Calculated properties

crystal & space group & lab value & method & result \\
\hline
MnRuOs$_{3}$ & No. 10 & - & r2SCAN & site magnetic moment (max.) 3.46 μB; magnetization 0.00 T; magnitude of the spin polarisation P at the Fermi energy 0.0 %; ferromagnetic stabilization energy relative to the lowest competing magnetic order -160 meV per magnetic atom \\
orthorhombic lanthanum tantalate & - & LaTaO4 (P21/c): highest zone-centre phonon = 832 cm⁻¹ (polycrystal, 97.5% dense, infrared reflectivity fit) & PBEsol, harmonic & lowest non-acoustic phonon frequency at Γ using the PBEsol functional (negative values denote imaginary modes) 55 1/cm; highest Γ-point phonon frequency without LO-TO splitting (PBEsol) 816 1/cm; PBEsol frequency of the softest cell-doubling mode (negative values denote imaginary modes) -34 1/cm; PBEsol minimum phonon frequency ω$_{min}$ (negative if imaginary, otherwise set to 0) -34 1/cm; upper edge of the PBEsol phonon spectrum 891 1/cm \\
K2FeCl5 & C2/c & - & r2SCAN+rVV10 & site magnetic moment (max.) 3.73 μB; magnetization 0.00 T; ferromagnetic stabilization energy relative to the lowest competing magnetic order -2 meV per magnetic atom \\
BiCmCl$_{6}$ & No. 147 & - & r2SCAN+rVV10 & formation energy per atom -1.9 eV atom⁻¹ \\
AgCu$_{2}$O$_{4}$ & No. 58 & - & PBE & formation energy per atom -0.3 eV atom⁻¹ \\
Ba$_{3}$SrTa$_{2}$O$_{9}$ & No. 164 & - & HSE06 & calculated E$_{g}$ 5.0 eV \\
half-Heusler LaPdBi & - & - & r2SCAN+rVV10 & formation energy per atom -1.1 eV atom⁻¹ \\
HgPt3S4 & P2/m & - & r2SCAN & mass density 9.10 g/cm^3; E$_{compound}$ − E$_{competing}$ phases 43 meV atom⁻¹; cohesion energy 4.09 eV atom⁻¹ \\
CsAuOF$_{2}$ & No. 11 & - & HSE06 & calculated E$_{g}$ 2.9 eV \\
TlVHBr$_{2}$ & No. 31 & - & r2SCAN+U+rVV10 & V/N 25 Å³/atom \\
tetragonal potassium hexafluorobismuthate & P4$_2$/mcm & - & HSE06 & calculated E$_{g}$ 5.4 eV \\
NpIr$_{2}$Ge$_{2}$ & No. 139 & - & r2SCAN & V/N 18 Å³/atom \\
CmNi$_{2}$GeP & No. 107 & - & r2SCAN & calculated E$_{g}$ 0.0 eV \\
Na2Co5O10 & P-1 & - & r2SCAN+U & formation energy per atom -1.3 eV atom⁻¹ \\
Sr$_{4}$Fe$_{3}$SnO$_{12}$ & No. 204 & - & PBE & V/N 12 Å³/atom \\
CeCoAl$_{2}$ & No. 63 & - & r2SCAN & site magnetic moment (max.) 1.11 μB; magnetization 0.00 T; magnitude of the spin polarisation P at the Fermi energy 0.0 % \\